Calculated properties

Compound & Space group & Case & expt. & Theory & Result \\
\hline
lonsdaleite germanium & - & - & Ge (Fd-3m): Poisson's ratio 0.207 (isotropic average of measured elastic constants), longitudinal speed of sound 5400 m/s (low frequency), transverse speed of sound 3.26 km/s; Ge (diamond, Fd-3m): Knoop hardness 800 kgf/mm² (298 K), Debye temperature 370 K (0 K) & r²SCAN & second-order elastic constant C$_{44}$ 44.05 GPa; polycrystalline Poisson's ratio ν (Hill average) 0.195; estimated Vickers hardness (empirical correlation) 8.166 GPa; longitudinal wave speed c$_{L}$ in a polycrystal 5.197 km s⁻¹; isotropic aggregate V$_{S}$ 3.198 km s⁻¹; Debye temperature from elastic constants 370.5 K \\
Ga$_{3}$Sb$_{2}$As & P3m1, #156 & +1.5% biaxial strain in the (0001) plane, other dimensions held & - & PBEsol & average DOS within approximately ±0.2 eV of the Fermi level 0.038 states/eV per atom; energy difference ΔE with respect to the unstrained lattice 4.751 meV atom⁻¹; mean biaxial stress (tension positive) 1.954 GPa \\